Simulation summary

PBE barriers and bonds in kinetic Monte Carlo run on Pd on Pd(100) at −2% strain, at 505 K and 0.5 ML/s finished: log10 of the islands per cm² = 12.19, seed left bare at 1 ML = 5.10 %
r2SCAN meta-GGA run on Ag2ZrF6 in Pmn21 finished: volume = 14.4 Å³/atom
optB86b-vdW run on K4In2O3 in C2/m finished: volume = 23.2 Å³/atom
HSE06 hybrid DFT run on tetragonal Cd₄In₃Ga₅S₁₆ in P4̄ finished: calculated least direct gap = 2.94 eV
VASP (mBJ) run on 1.42-micron-thick AlGaAsP with 1E15/cm³ doping finished: breakdown voltage = 74.9 V, electrons' ionisation threshold = 3.33 eV, electrons' drift velocity at breakdown = 0.590 10⁷ cm/s
r2SCAN+rVV10 run on cubic MgInF₃ in Pm3̄m finished: energy of formation = -2.99 eV/atom
r2SCAN meta-GGA run on Nb8AsSe in Amm2 finished: calculated band gap = 0.00 eV
r2SCAN meta-GGA run on rhombohedral Sr₃ErRhO₆ in R3̄c finished: density = 6.74 g/cm³, energy above competing phases = -64 meV/atom
VASP (PBEsol) run on ZnTe, doped with 10^17.9 cm⁻³ As, grown at 1000 °C with anion share 0.28 (remark: in holes, at the solubility limit) finished: log10 of the doping limit per cm³ = 20.44
Our DFT code (r2SCAN) run on 4H-SiC crystal grown in hydrogen (10^−1 bar, 2000 °C, anion share 0.5) with Al incorporated at 10^18.9 cm⁻³ and then heat-treated at 1200 °C (remark: hydrogen from H2 or its compound with the anion, whichever gives it the lower chemical potential) finished: log10 of the holes per cm³ = 18.16, log10 of the compensating charge per cm³ = 13.83, log10 of the solubility per cm³ = 20.39, supersaturation = -1.25 eV
Our DFT code (PBE) run on Os(0001) surface under +1% strain at 150 °C and 1000 Pa (remark: counted from water less hydrogen) finished: energy of adsorbed O = -0.13 eV
r2SCAN+D4 run on CdI2-type germanium diiodide in P3̄m1 finished: volume = 36.2 Å³/atom; vs observed: GeI2 (P-6m2): volume 32.94 Å³/atom (diffraction)
r2SCAN+rVV10 run on triclinic K₂H₇F₉ in P1, (110)-oriented surface finished: surface energy = 0.18 J/m2
r2SCAN meta-GGA run on tetragonal YRhSi₃ in I4mm, (100)-oriented surface finished: surface energy = 1.23 J/m2
DFT (PBE) run on tetragonal CsLiIr₄Si₃ in P4/mmm finished: net moment = 0.00 μB/atom
r2SCAN meta-GGA run on B1 rubidium chloride finished: electronic permittivity by r2SCAN = 2.28; vs observed: electronic permittivity 2.19
DFT (PBE) run on BaRh2Pb2 in I4/mmm finished: volume = 26.2 Å³/atom
DFT (PBEsol) run on tetragonal DyFeNiSi₂ in I4̄m2 finished: density = 7.71 g/cm³, states at Fermi level = 0.58 per eV per atom
DFT (PBE) run on monoclinic Cu₃Sb₄Se₈ in Pm finished: density = 5.64 g/cm³, energy above competing phases = 24 meV/atom, cohesive energy = 3.02 eV/atom, states at Fermi level = 0.45 per eV per atom
HSE06+D3 run on GaAlSe2 in R3m finished: calculated least direct gap = 2.42 eV, density = 4.45 g/cm³, energy above competing phases = 49 meV/atom
r2SCAN meta-GGA run on hexagonal LuNiIn in P6̄2m, hydrogen interstitial finished: binding energy of one added H atom = 0.81 eV, volume that one added H atom takes up = 1.7 Å³, change of the cell's net moment with one H atom added = 0.00 μB
DFT (PBE) run on BaY4Ga5 in Cmcm finished: energy of formation = -0.59 eV/atom
VASP (PBEsol) run on cubic BN crystal with 10^19.78 beryllium atoms per cubic centimeter, grown at 1700 °C and anion share 0.5 in a hydrogen ambient of 10^−1 bar and subsequently heat-treated at 700 °C (remark: hydrogen from H2 or its compound with the anion, whichever gives it the lower chemical potential) finished: acceptor level = 0.174 eV
HSE06+D3 run on rhombohedral lead fluorosilicate (PbSiF₆) in R3̄m finished: calculated least direct gap = 7.94 eV, density = 6.02 g/cm³, energy above competing phases = -53 meV/atom
r2SCAN+rVV10 run on PaGeSe in I4/mmm (remark: the magnetic order is undecided) finished: largest atomic moment = 0.22 μB, magnetisation = 0.05 T, size of the spin polarisation at Fermi level = 32 %, lead of parallel spins over the best other order = 1 meV per magnetic atom
the learned potential PET-MAD (on structures that it relaxed and DFT didn't) run on benitoite-type barium zirconium silicate, ion: Cu, by: interstitial finished: migration barrier for interstitial Cu, by a learned potential = 0.93 eV, migration barrier for interstitial Cu in all three directions, by a learned potential = 1.52 eV
DFT (PBE) run on cubic La₃Al in Pm3̄m, (100)-oriented surface finished: surface energy = 0.80 J/m2
DFT (PBE) run on tetragonal La₂Pt₂Cd in P4/mbm, (201)-oriented surface finished: surface energy = 0.80 J/m2
r2SCAN meta-GGA run on triclinic Er₄ReHO₃(C₂O₄)₂(HPO₃)₃·8H₂O in P1 finished: volume = 10.3 Å³/atom
r2SCAN meta-GGA run on orthorhombic Ca₃GeO₄Cl₂ in Pnma finished: energy of formation = -2.78 eV/atom
r2SCAN+rVV10 run on rhombohedral BiCdO₂Cl in R3̄m, (0001)-oriented surface finished: ionization energy = 8.41 eV
VASP (PBEsol with hybrid band edges) run on GaP with 45% GaAs, doped with 10^18.5 cm⁻³ Mg, grown at 1000 °C with anion share 0.78 and 10^−2 bar of hydrogen, annealed at 500 °C finished: log10 of the holes per cm³ = 18.46, log10 of the solubility per cm³ = 18.86, supersaturation = -0.176 eV